First-principles data

[HSEsol] Ga1 In2 Zr1 (I4/mmm): theoretical VBM–CBM gap = 0.00 eV
[rev-vdW-DF2] Mn1 Ta5 (P4/mmm): theoretical VBM–CBM gap = 0.00 eV
[PBEsol] Co1 F6 Pt1 (R-3) (remark: doubtful: two programs disagree under PBEsol): theoretical VBM–CBM gap = 0.36 eV
[B1WC] Al1 P1 S2 Se2 (P1): theoretical VBM–CBM gap = 2.77 eV
[HSE06] AlB2-type NbB2 (P6/mmm), +3.6% shear strain between [11-20] and [0001]: theoretical VBM–CBM gap = 0.00 eV [measured: unstrained NbB2 (P6/mmm): band gap = 0 eV (a metal, no gap)]
[HSE06] Ca1 In1 Zn2 (P4/mmm), on the lattice of CaAu2In: theoretical VBM–CBM gap = 0.00 eV
[HSE06] Ca2 Ni1 Pd1 (Immm): theoretical VBM–CBM gap = 0.00 eV
[HSE06] SnZnS2 (R3m), +1.5% biaxial strain in the (0001) plane, other dimensions held: theoretical VBM–CBM gap = 1.67 eV
[HSE06] Nb3 Ru1 (Pm-3n): theoretical VBM–CBM gap = 0.00 eV
[r2SCAN+D3(BJ)-ATM] Cu5Ga (Cmmm): theoretical VBM–CBM gap = 0.00 eV
[PBEsol] Br6 K1 Na1 Sn2 (R3): theoretical VBM–CBM gap = 1.59 eV
[HISS] Cd3 Hg1 S2 Se2 (R3m): theoretical VBM–CBM gap = 1.37 eV